First-principles data

Crystal & Symmetry & System & Functional & V/N [A^3/atom] & observed \\
\hline
In3Ga2P5 & R3m & - & GFN1-xTB (tight binding) & 24.6 & - \\
Sr$_3$CaS$_4$ & P4/mmm & - & r2SCAN & 26.6 & - \\
MoN & P6$_3$/mmc & (10-10) in-plane biaxial strain of +2.4% & HISS & 10.0 & unstrained MoN (P63mc): volume = 10.01 Å³/atom (diffraction) \\
LaMoN3 & P21/m & - & PET-OMAD-S (machine-learned potential) & 16.9 & - \\
Al$_2$InP$_3$ & P6$_3$22 & - & PBEsol+D3(BJ) & 17.1 & - \\
Al$_4$InP$_4$Sb & I-4 & - & PET-MAD-S 1.6 (machine-learned potential) & 23.1 & - \\
KN3 & R-3m & - & optB88-vdW & 19.7 & KN3 (I4/mcm): volume = 16.62 Å³/atom (diffraction) \\
SnSiO4 & I-4 & - & r2SCAN & 17.9 & - \\
ZrHf2TaN4 & P2/m & - & r2SCAN & 11.4 & - \\
KSbO$_2$ & C2/c & - & MACE-MPA-0 (machine-learned potential) & 20.0 & - \\
VMnGa & I4mm & uniaxial [001] strain of +0.75% & r2SCAN & 12.5 & - \\
HfNbCN & I41md & - & optB88-vdW & 11.6 & - \\
Mg2Zn2Se3S & C2 & - & r2SCAN & 23.6 & - \\
NbRh2Cu & P4/mmm & - & PBEsol & 13.8 & - \\
Y$_4$Zr & I4/m & - & r2SCAN & 30.6 & - \\
Zr$_2$NbC & P-6m2 & - & r2SCAN+SOC & 17.5 & - \\
IrPdSi$_2$ & Pmn2$_1$ & - & PBEsol & 14.3 & - \\
BaYAgSSe$_2$ & Cmcm & - & PET-OMAD-S (machine-learned potential) & 24.9 & - \\
InGa4Sb2As3 & R3m & - & PBEsol & 26.1 & - \\
Ta$_4$Au & I4/m & (110) in-plane biaxial strain of +1% & HISS & 18.0 & - \\
chalcopyrite ZnGeSb$_2$ & - & (001) in-plane biaxial strain of +3% & PBEsol & 28.9 & - \\
IrAsTe & Pmn21 & +2% biaxial strain in the (100) plane & r2SCAN & 21.2 & - \\
Sr5MgO6 & C2/m & - & MACE-MPA-0 (machine-learned potential) & 16.4 & - \\
Hf4NiAl & I422 & - & PBEsol & 18.4 & - \\